First-principles data

| crystal | symmetry | case | theory | remark | result | expt. |
|---|---|---|---|---|---|---|
| CuMg2O6Te | P1, No. 1 | neutral magnesium monovacancy (5-fold site), 30-atom cell | DSH | doubtful | calculated widest gap near the Fermi level 2.674 eV | - |
| Cl5CoTl3 | I4/mcm, No. 140 | neutral thallium self-interstitial, 36-atom cell | DFT-HSE06 | - | calculated widest gap near the Fermi level 0.684 eV; calculated gap between filled and empty levels 0.380 eV; net spin moment of the cell 11 μB; largest spin moment on one atom 2.634 μB | - |
| FeLiO3 | R-3, No. 148 | neutral interstitial hydrogen atom, 40-atom cell | DFT-r2SCAN | - | calculated widest gap near the Fermi level 0.856 eV; calculated gap between filled and empty levels 0.302 eV | - |
| InAl5P4As2 | Pm | neutral P vacancy (site 3 of 4), 24-atom cell | DFT-HSE06 | - | calculated widest gap near the Fermi level 0.812 eV; calculated gap between filled and empty levels 0.000 eV | - |
| AsGa2Sb | Pmn2_1, No. 31 | - | DFT-HSE06 | - | calculated widest gap near the Fermi level 0.655 eV; calculated gap between filled and empty levels 0.655 eV | GaAs0.5Sb0.5 (alloy, F-43m): band gap = 0.81 eV |
| layered antiperovskite Br3Li7O2 | - | - | BEEF-vdW | - | calculated widest gap near the Fermi level 4.672 eV; calculated gap between filled and empty levels 4.672 eV | - |
| SrGeBr4 | C2 | - | sX-LDA | - | calculated widest gap near the Fermi level 3.507 eV; calculated gap between filled and empty levels 3.507 eV | - |
| C3FLa2NaO9 | P-6m2, No. 187 | nitrogen on the oxygen site (3-fold site), 1 in 27 | r2SCAN+rVV10 | doubtful | calculated widest gap near the Fermi level 2.144 eV | - |
| InGaPSb | I212121 | neutral Sb-on-P antisite, 32-atom cell | PBE0 | - | calculated widest gap near the Fermi level 1.489 eV; calculated gap between filled and empty levels 1.489 eV | - |
| AsNi2O6Sc | R3, No. 146 | neutral nickel monovacancy (site 2 of 2), 40-atom cell | DD-PBE0 | - | calculated widest gap near the Fermi level 1.332 eV; calculated gap between filled and empty levels 0.351 eV; net spin moment of the cell 0.000 μB; largest spin moment on one atom 1.621 μB | - |
| Ge6S3SeTe2 | Pm, No. 6 | neutral tellurium monovacancy (site 2 of 2), 24-atom cell | DFT-HSE06 | - | calculated widest gap near the Fermi level 0.523 eV; calculated gap between filled and empty levels 0.523 eV | - |
| InN2Sc | R3m, No. 160 | silicon on the nitrogen site (site 1 of 8), 1 in 24 | HSE12s | - | calculated widest gap near the Fermi level 0.534 eV; calculated gap between filled and empty levels 0.000 eV; net spin moment of the cell 1 μB; largest spin moment on one atom 0.342 μB | - |
| GeO8S2 | C2/m, No. 12 | neutral interstitial lithium atom, 33-atom cell | HSE06+D3(BJ) | - | calculated widest gap near the Fermi level 2.859 eV; calculated gap between filled and empty levels 1.469 eV; net spin moment of the cell 1 μB; largest spin moment on one atom 0.414 μB | - |
| CaK2O4Sn | P2/m, No. 10 | neutral calcium-on-potassium antisite (site 2 of 2), 32-atom cell | DFT-r2SCAN | - | calculated widest gap near the Fermi level 2.514 eV; calculated gap between filled and empty levels 0.000 eV | - |
| Ag6Mo2O7F3Cl | P3m1 | - | DFT-r2SCAN | - | calculated widest gap near the Fermi level 1.993 eV; calculated gap between filled and empty levels 1.993 eV | - |
| B2Li3O6Sc | P2_1/c, No. 14 | arsenic on the oxygen site (site 3 of 3), 1 in 24 | DFT-HSE06 | - | calculated widest gap near the Fermi level 2.483 eV; calculated gap between filled and empty levels 1.673 eV; net spin moment of the cell 1 μB; largest spin moment on one atom 0.390 μB | - |
| karrooite (magnesium dititanate) | Cmcm, No. 63 | palladium on the titanium site, 1 in 12 | DD-RSH-CAM | - | calculated widest gap near the Fermi level 5.027 eV; calculated gap between filled and empty levels 5.027 eV | undoped MgTi2O5 (pseudobrookite, Cmcm): band gap = 3.4 eV |
| chalcopyrite silver aluminum telluride | - | nickel on the silver site, 1 in 8 | DD-r2SCANH | - | calculated widest gap near the Fermi level 2.257 eV; calculated gap between filled and empty levels 2.257 eV; net spin moment of the cell 1 μB; largest spin moment on one atom 0.938 μB | undoped AgAlTe2 (I-42d): band gap = 2.3 eV |
| Ca2N4SrW | Pmn2_1, No. 31 | potassium on the strontium site, 1 in 4 | DFT-HSE06 | - | calculated widest gap near the Fermi level 3.169 eV; calculated gap between filled and empty levels 0.419 eV; net spin moment of the cell 1 μB; largest spin moment on one atom 0.365 μB | - |
| tetradymite-type Bi2SeTe2 | - | silicon on the tellurium site, 1 in 14 | DD-RSH-CAM+SOC | - | calculated widest gap near the Fermi level 0.543 eV | undoped Bi2SeTe2 (kawazulite, rhombohedral tetradymite-type, R-3m): band gap = 0.3 eV (single crystal, 295 K, infrared reflectance with Kramers-Kronig analysis) |
| F6InLiRb2 | Fm-3m, No. 225 | thallium on the rubidium site, 1 in 8 | HISS | - | calculated widest gap near the Fermi level 7.164 eV; calculated gap between filled and empty levels 7.164 eV | - |
| Mo3O8Zn2 | P6_3mc, No. 186 | - | r2SCAN0 | doubtful: this method may have relaxed the cell to another structure than the given one | calculated widest gap near the Fermi level 2.687 eV; calculated gap between filled and empty levels 2.687 eV | band gap = 1.9 eV |
| O5Sr2Zn3 | Immm, No. 71 | neutral zinc monovacancy (4-fold site), 50-atom cell | DFT-HSE06 | doubtful: the run may have ended in a false, metastable or unconverged electronic or spin state | calculated widest gap near the Fermi level 2.265 eV; calculated gap between filled and empty levels 0.000 eV | - |
| Cl6Cs2HgPd | I4/mmm, No. 139 | rubidium on the cesium site, 1 in 6 | RS-DDH | - | calculated widest gap near the Fermi level 3.010 eV; calculated gap between filled and empty levels 3.010 eV | - |
| red lead (Pb3O4) | - | hafnium on the lead site (6-fold site), 1 in 12 | vdW-DF3-opt1 | - | calculated widest gap near the Fermi level 1.321 eV; calculated gap between filled and empty levels 1.321 eV | undoped Pb3O4 (P42/mbc): band gap = 2.1 eV (diffuse reflectance spectroscopy) |
| MgScInS4 | Imma | Cl substituting for S (next to 1 In, 1 Mg and 2 Sc), 1 in 16 | DFT-HSE06 | - | calculated widest gap near the Fermi level 1.615 eV; calculated gap between filled and empty levels 0.000 eV | - |
| Cd4SSeTe2 | Amm2, No. 38 | iodine on the selenium site, 1 in 4 | DFT-r2SCAN | - | calculated widest gap near the Fermi level 0.946 eV; calculated gap between filled and empty levels 0.000 eV | - |
| MgZn7Se2Te6 | P1 | neutral Te interstitial, 32-atom cell | EV93 | - | calculated widest gap near the Fermi level 1.591 eV; calculated gap between filled and empty levels 1.591 eV | - |
| CaSiF6 (calcium hexafluorosilicate) | Fm-3m, No. 225 | - | DFT-r2SCAN | - | calculated widest gap near the Fermi level 8.330 eV; calculated gap between filled and empty levels 8.330 eV | - |
| SnSiO3 | R-3 | neutral Li interstitial, 30-atom cell | DFT-HSE06 | - | calculated widest gap near the Fermi level 2.562 eV; calculated gap between filled and empty levels 0.000 eV | - |
| SiO2 (silica) | I-42d, No. 122 | lithium on the silicon site, 12.5% Li | DFT-PBEsol | - | calculated widest gap near the Fermi level 5.022 eV; calculated gap between filled and empty levels 0.000 eV | undoped SiO2 (phase not stated): band gap = 9.0 eV (300 K) |
| AgAlHg2Te4 | I-42m, No. 121 | zinc on the mercury site, 1 in 8 | DFT-HSE06 | - | calculated widest gap near the Fermi level 1.035 eV; calculated gap between filled and empty levels 1.035 eV | - |